Calculated properties

formula, space group, case, functional, remark, result, expt.
MgGeSn2O6, "R3, rhombohedral", "point defect Pb_Sn (site 2 of 2), 1 out of 8", HSE06 hybrid DFT, -, calculated widest gap near the Fermi level 1.991 eV; calculated gap between filled and empty levels 1.991 eV, -
ordered ZnSn0.5Si0.5N2, "I-4, tetragonal", "neutral point defect V_Sn, calculated in a cell of 40 atoms", r2SCAN+rVV10, -, calculated widest gap near the Fermi level 0.773 eV; calculated gap between filled and empty levels 0.773 eV, -
ordered W0.25Mo0.75S1.5Te0.5, "Pm, monoclinic", -, evGW0@r2SCAN, -, calculated widest gap near the Fermi level 1.262 eV; calculated gap between filled and empty levels 1.262 eV, -
Cd2MgSSe2, "Imm2, orthorhombic", "point defect Sb_Se, 1 out of 10", PBE0-1/3, -, calculated widest gap near the Fermi level 2.054 eV; calculated gap between filled and empty levels 2.054 eV; net spin moment of the cell 1 μB; largest spin moment on one atom 0.331 μB, -
GaBNP, -, "point defect Zn_Ga in a sheet, 1 out of 8", r2SCAN meta-GGA, "doubtful: the moment doesn't fit the electron count, so bands are partly filled on this k-mesh", calculated widest gap near the Fermi level 1.536 eV; calculated gap between filled and empty levels 0.000 eV, -
HgBaSe2, "Pmc21, orthorhombic", "point defect Cd_Hg (3-fold site), 12.5% Cd substitution", GW (G0W0@PBE), -, calculated widest gap near the Fermi level 1.758 eV; calculated gap between filled and empty levels 1.758 eV, undoped HgBaSe2 (Pmc21): band gap 1.56 eV (optical diffuse reflectance spectroscopy)
Bi3NaO4Br2, "Amm2, orthorhombic", "point defect S_O, 1 out of 12", HISS+SOC, -, calculated widest gap near the Fermi level 2.978 eV; calculated gap between filled and empty levels 2.978 eV, -
Zn4Hg2STe5, "P1, triclinic", -, GAM, -, calculated widest gap near the Fermi level 0.452 eV; calculated gap between filled and empty levels 0.452 eV, -
ZnSiO3, Pnma, "neutral Si vacancy, 40-atom cell", revM11, "doubtful: the moment doesn't fit the electron count, so bands are partly filled on this k-mesh", calculated widest gap near the Fermi level 6.254 eV; calculated gap between filled and empty levels 0.000 eV; net spin moment of the cell 3.5 μB; largest spin moment on one atom 0.479 μB, -
RhKO2, "R-3m, rhombohedral", "point defect N_O, 7.14% N substitution", LAK, doubtful, calculated widest gap near the Fermi level 1.070 eV, -
ordered Ge0.75Si0.25, "Cm, monoclinic", -, HSE06 hybrid DFT, -, calculated widest gap near the Fermi level 1.041 eV; calculated gap between filled and empty levels 1.041 eV, -
Bi5SbTe9, P3m1, "Sn substituting for Bi (site 4 of 5), 1 in 15", HSE06+D3(BJ), -, calculated widest gap near the Fermi level 0.479 eV; calculated gap between filled and empty levels 0.000 eV, -
SnNa2Br4, "Cmmm, orthorhombic", "neutral point defect V_Br (4-fold site), calculated in a cell of 28 atoms", HSE06 hybrid DFT, -, calculated widest gap near the Fermi level 1.783 eV; calculated gap between filled and empty levels 0.884 eV; net spin moment of the cell 1 μB; largest spin moment on one atom 0.187 μB, -
BeP2, C2/c, "Sb substituting for P (site 2 of 5), 3.12% Sb", HSE06 hybrid DFT, -, calculated widest gap near the Fermi level 1.485 eV; calculated gap between filled and empty levels 1.485 eV, -
KGaSe2, C2/c, "As substituting for Se, 1 in 16", DD-PBE0, doubtful, calculated widest gap near the Fermi level 2.125 eV, -
Al3Ga2ScN6, "P3m1, trigonal", "point defect O_N (site 4 of 6), 1 out of 18", B3LYP, -, calculated widest gap near the Fermi level 3.321 eV; calculated gap between filled and empty levels 0.000 eV, -